First-principles data

formula	space group	lab value	functional	atomic volume [Å3/atom]
C49 TiSi2	Cmcm	TiSi2 (Fddd): volume 14.14 Å³/atom (diffraction)	GGA-PBEsol	13.9
ScNi3B2	Imma, orthorhombic	-	r2SCAN meta-GGA	10.2
Ti2Si	I4/mcm, tetragonal	-	r2SCAN meta-GGA	15.5
Y2Rh2Ge	C2/c	-	r2SCAN meta-GGA	19.8